First-principles data

CoNiGe4 (space group R-3m, #166), cell parameters taken from CoNiSi4
functional: DFT (LDA)
density of states within about 0.2 eV of the Fermi level: 0.198 states/eV per atom

BaCuMnF7 (space group C2/c)
functional: PBE+U
formation energy: -2.97 eV/atom

Ti2TaMo3 (space group Cmmm, #65), (001)-plane biaxial strain: +2%
functional: DFT (r2SCAN)
density of states within about 0.2 eV of the Fermi level: 0.937 states/eV per atom

magnesium zirconate (space group P4mm, #99), cell parameters taken from MgTiO3
functional: DFT (LDA)
calculated band gap: 1.89 eV

Cd3SSeTe (space group Imm2, #44)
functional: MACE-MPA-0 (machine-learned potential)
formation energy: -0.57 eV/atom

SrCdAsI (space group Pmm2, #25)
functional: SevenNet-l3i5+D3(BJ) (machine-learned potential)
remark: doubtful: it relaxed to a cell whose proportions differ from the given one's by over 8%
shear modulus (Hill average): 4.54 GPa
Young's modulus (Hill average): 12.77 GPa
Poisson's ratio (Hill average): 0.408
longitudinal speed of sound in a polycrystal: 2.634 km/s
transverse speed of sound in a polycrystal: 1.039 km/s
elastic Debye temperature: 102.8 K

LiFeS2O8 (space group C2/m, #12)
functional: DFT (PBEsol)
remark: doubtful
mean electron effective mass: 3.30 m_e

dinickel germanide (space group P63/mmc, #194), under an applied pressure of 6 GPa
functional: DFT (r2SCAN)
volume: 11.2 Å³/atom

β-quartz GeO2 (space group P6222)
functional: SevenNet-0 (machine-learned potential)
volume: 16.8 Å³/atom
lab value: GeO2 (P42/mnm): volume 9.21 Å³/atom (diffraction)

In2NAs (space group P-4m2, #115)
functional: MACE-MPA-0 (machine-learned potential)
volume: 21.8 Å³/atom

ordered SrHf0.5Ti0.5O3 (space group Pmm2, #25), uniaxially strained by +2.25% along [100]
functional: DFT (PBEsol)
lattice constant a: 4.101 Å
lattice constant b: 7.896 Å
lattice constant c: 4.037 Å
density: 6.321 g/cm³
mean distance to the nearest neighbour: 2.093 Å
shortest distance from Ti to its first shell of neighbours: 1.834 Å

MnFeCoNi5 (space group Pmmm, #47)
functional: DFT (PBEsol)
formation energy: -0.06 eV/atom

Ni2CuSn (space group P3m1, #156)
functional: DFT (PBE)
density of states within about 0.4 eV of the Fermi level: 0.594 states/eV per atom

PtSeTe (space group P3m1, #156), +2.4% axial strain along [11-20] at fixed cross-section
functional: DFT (PBE)
density of states within about 0.2 eV of the Fermi level: 0.314 states/eV per atom
energy relative to the unstrained cell: 5.932 meV/atom
uniaxial stress, positive in tension: 3.220 GPa

ordered In0.5Ga0.5Te (space group I222, #23), (001)-plane biaxial strain: -4.5%
functional: PET-MAD-S 1.6 (machine-learned potential)
energy relative to the unstrained cell: 19.88 meV/atom
mean in-plane stress, positive in tension: -2.357 GPa

ordered Mg0.5Zn0.5F2 (space group P-421m, #113), (001)-plane biaxial strain: +2%
functional: PET-OMat-S (machine-learned potential)
volume: 12.1 Å³/atom